Calculated properties

[DFT-PBEsol] CdAg (space group P-6m2): V/N = 18.2 A^3/atom; vs expt.: CdAg (Pm-3m): volume 18.46 Å³/atom (diffraction)
[DFT-PBEsol] GaAl3O6 (space group R3), under uniaxial strain of -1% in the [11-20] direction: CBM effective mass = 0.38 mₑ
[DFT-PBEsol] BaB6 (space group Pm-3m): lowest q = 0 optical phonon frequency ν_opt (minus sign if imaginary) = 187.6 cm^-1
[SevenNet-0 (machine-learned potential)] CdSn3S4 (space group P4mm) (remark: doubtful: it includes the strain energy of another functional's geometry): formation energy from the elements = -0.35 eV atom⁻¹
[DFT (LDA)] AuCu3-type ScIn3 (space group Pm-3m): V/N = 21.3 A^3/atom; vs expt.: volume 22.18 Å³/atom (diffraction)
[revPBE+D3(BJ)] Ge2N2O (space group Cmc21), biaxially strained by -3% in the (010) plane, cell otherwise fixed: theoretical minimum direct band gap = 3.344 eV
[LAK] Sr2AlNbO6 (space group P4/mmm) (remark: doubtful): harmonic mean of the directional hole effective masses = 1.296 mₑ
[DFT-PBE] NaMoS3 (space group Pm-3m), at 1.5 GPa: density of states within about 0.2 eV of the Fermi energy = 0.556 states/eV per atom